Cs2AuAgCl6 (Fm-3m): calculated and measured properties

### Lattice constant a
| source | value | notes |
|---|---|---|
| GGA-PBEsol | 10.16 Å | calculated |
| experiment | 10.45 Å | diffraction |

### Volume
| source | value | notes |
|---|---|---|
| GGA-PBEsol | 26.19 Å³/atom | calculated |
| PET-OMat-S (machine-learned potential) | 28.34 Å³/atom | calculated |
| r2SCAN+rVV10 | 26.65 Å³/atom | calculated |
| experiment | 28.53 Å³/atom | diffraction |